Simulation summary

Task: estimate the r²SCAN result for a (110)-oriented surface of Nb5Ta2 (I4/mmm) (4.6 Å slab).
Answer: ⟨d_NN⟩ 2.678 angstrom, film thickness measured between the outermost atomic centers 2.234 angstrom and min. internuclear distance 2.659 angstrom

Task: estimate the PET-OMat-S (machine-learned potential) result for Pd2CoCuIn8 (I4/mmm).
Answer: isotropic aggregate V_S 1.703 km/s and Debye temperature Θ_D from the average sound velocity 204.7 K

Q: What does PBEsol+D3 give for a (100)-oriented surface of Al2InSb3 (C2) (13.3 Å slab)?
A: The EA is 3.86 eV.

Q: What does HSE give for a (11-20)-oriented surface of ScYCTe (P63mc) (3.7 Å slab)?
A: The calculated electronic band gap is 2.32 eV.

Q: What does HSE give for ordered Cd0.5Zn0.5S (Pmc21)?
A: The enthalpy of formation is -0.87 eV/atom.

Q: What does r²SCAN give for a (11-20)-oriented surface of HgCaBr2 (R-3m) (4.1 Å slab)?
A: The calculated E_g (direct) is 3.498 eV.

Task: estimate the MS-PBEl result for a (100)-oriented surface of molybdenum diphosphide (Cmc21) (6.2 Å slab).
Answer: calculated electronic band gap 0.00 eV
Measurements on bulk MoP2 (orthorhombic Cmc21) find a band gap of 0 eV (metallic, no gap).

Q: What does HSE give for CoRuCu10 (Cm)?
A: The total magnetic moment per atom is 0.27 Bohr magnetons per atom.